compound  space group  case  functional  remark  result  expt.
molybdenum monoarsenide  I41md, No. 109  in the NbAs lattice  DFT (PBE)  -  density of electronic states g(E) within roughly 0.2 eV on either side of the Fermi level 0.748 states/eV per atom; average vF 3.348 10⁵ m/s  -
WNbTe4  -  nanosheet  WC  -  density of electronic states g(E) within roughly 0.2 eV on either side of the Fermi level 0.674 states/eV per atom  -
AgAlMo2O8  P2, No. 3  -3% equibiaxial strain in (001)  DFT (PBE)  -  cell volume per atom 11.1 A^3/atom  -
Na5LiS6  Amm2  at 0.5 GPa  DFT (PBE)  -  cell volume per atom 21.6 A^3/atom  -
calcite-type strontium carbonate  R-3c, No. 167  uniaxial [1-100] strain of -1.5%  DFT (PBEsol)  doubtful  directionally averaged hole effective mass (harmonic mean) 2.413 m_0  -
Ti4N4SO  Cm, No. 8  [100]–[010] shear strain: +3%  DFT (PBE)  -  theoretical E_gap 1.78 eV  -
ordered Na0.6Li0.4Cl  C2/m, No. 12  -  AM05  -  bulk elastic modulus 25 GPa  -
Ti2N2FBr  -  nanosheet, isotropic in-plane strain of +1%  DFT (PBEsol)  without LO-TO splitting  highest-frequency Γ mode without LO–TO splitting 630 cm^-1  -
titanium monohydride  P42/mmc, No. 131  under an applied pressure of 10 GPa  SCAN  -  density of electronic states g(E) within roughly 0.2 eV on either side of the Fermi level 0.445 states/eV per atom; average vF 2.643 10⁵ m/s  -
LaLuAl2O6  P-3m1, No. 164  -  HSE06@PBE  -  theoretical Eg (direct) 5.310 eV  -
t-zirconia  -  -  optB88-vdW  -  theoretical Eg (direct) 4.124 eV  ZrO2 (tetragonal, P42/nmc): smallest direct gap 5.87 eV (film, nanostructure, 5 nm layers in Al2O3 nanolaminate, Al2O3 absorption subtracted, optical transmission and reflection)
InGa3Al2P2As4  P1  P1 order with 36% unlike pairs  DFT (PBEsol)  -  ΔEf -0.35 eV atom⁻¹  -
4H-silicon carbide  P63mc, No. 186  +2% equibiaxial strain in (11-20)  DFT (PBE)  -  electron band mass 0.36 m_0  unstrained SiC (4H, P63mc): electron mass 0.36 m_e (conductivity)
BaSrFeBiO6  F-43m, No. 216  under an applied pressure of 4 GPa  DFT (PBEsol)  not the ground state  maximum spin magnetic moment on a single atom 2.279 Bohr magnetons  -
Li2PdI6  I4/mmm, No. 139  -  DFT (PBEsol)  -  cell volume per atom 33.5 A^3/atom  -
ordered Ga0.5Al0.5P  P-4m2, No. 115  in the GaAlAs2 lattice  DFT (PBEsol)  -  C33 93.66 GPa; C44 53.54 GPa  -
C15 ScNi2  -  [110]–[001] shear strain: +3.6%  PET-OMat-S (machine-learned potential)  -  E_strained − E_unstrained 4.360 meV/atom; τ_shear 2.826 GPa  -
ordered Sc0.25In0.25Al0.5N  Pm, No. 6  -  DFT (PBEsol)  -  theoretical E_gap 2.18 eV  -
α-cesium chloride  -  -  GW (G0W0 from LDA)  -  theoretical Eg (direct) 7.839 eV  band gap 8.3 eV
HfWTi2O8  Pmm2  -1.5% biaxial strain in the (001) plane  PET-MAD-S 1.6 (machine-learned potential)  -  cell volume per atom 16.8 A^3/atom  -
Cs2TaVS6  Fm-3m  -  DFT (PBE)  -  cell volume per atom 23.0 A^3/atom  -
Pd2Te2SeS  P3m1  -  DFT-LDA  -  density of electronic states g(E) within roughly 0.2 eV on either side of the Fermi level 0.424 states/eV per atom  -
Ca3PSb  Pmm2, No. 25  -  DFT (PBE)  -  theoretical Eg (direct) 0.489 eV  -
Si6CGe5  P3m1  +1.6% biaxial strain in the (0001) plane, other dimensions held  GFN1-xTB (tight binding)  -  density of electronic states g(E) within roughly 0.4 eV on either side of the Fermi level 0.098 states/eV per atom; E_strained − E_unstrained 7.427 meV/atom; direction-averaged in-plane stress σip (positive for tension) 3.399 GPa  -